Compound & Symmetry & System & Functional & Remark & Volume [Å³ per atom] & observed \\
\hline
GaAl3As4 & P-43m & - & PET-OMat-S+D3(BJ) (machine-learned potential) & - & 23 & - \\
Y2TiAlC & P4/mmm & - & DFT-PBEsol & - & 20 & - \\
Rb2Li2TeSe & Imma & - & mBEEF & - & 30 & - \\
Al2BP3 & Imm2 & ε_biax = +2.25% in the (001) plane & DFT-PBEsol & - & 18 & - \\
Y3LuCo4 & Cm & - & DFT-PBEsol & - & 19 & - \\
Pb3O4 & Pbam & - & AM05 & - & 17 & Pb3O4 (P42/mbc): volume 18.20 Å³/atom (293 K, diffraction) \\
In2Al2N3As & Pm & - & BLYP & - & 17 & - \\
Pt3CdAg & P2/m & - & DFT (r2SCAN) & - & 16 & - \\
Ta2CoAl3 & R-3m & - & EAM (force field) & doubtful: it relaxed to a cell whose proportions differ from the given one's by over 8% & 16 & - \\
Ti4PtLi & P4/mmm & ε_biax = -2.4% in the (110) plane & DFT-PBEsol & - & 16 & - \\
CsRbTe2 & Pmc21 & ε_biax = -2% in the (001) plane & DFT-PBEsol & - & 40 & - \\
In4NAs2Bi & P3m1 & - & DFT (LDA) & - & 26 & - \\
TaMo2N & Cmmm & - & AM05 & - & 14 & - \\
Al4Ga2Sb5As & R3 & - & DFT (r2SCAN) & - & 28 & - \\
Ca2CdZnSe2S2 & C2 & - & PET-MAD-S 1.6 (machine-learned potential) & - & 28 & - \\
B19 VPt & - & -1.6% uniaxial deformation along [010] & DFT-PBEsol & - & 14 & unstrained VPt (P4/mmm): volume 14.08 Å³/atom (diffraction) \\
PbGaAlTe4 & P4/nbm & - & DFT (r2SCAN) & - & 33 & - \\
TiNiCuAl & F-43m & ε_biax = -1% in the (001) plane & DFT-PBEsol & - & 13 & - \\
Cs3RbNi2O4 & Amm2 & - & hybrid DFT (HSE06) & - & 26 & - \\
Ba2SrGa2 & P-3m1 & - & vdW-DF3-opt2 & - & 37 & - \\
BaEu4La & P4/mmm & - & HSEsol & - & 48 & - \\
KNaLi2S2 & P4mm & - & AM05 & - & 20 & - \\
HfGe & Fm-3m & - & MS2 & - & 19 & - \\
RuCoAl & Cmcm & ε_biax = +0.8% in the (001) plane & DFT (r2SCAN) & - & 13 & - \\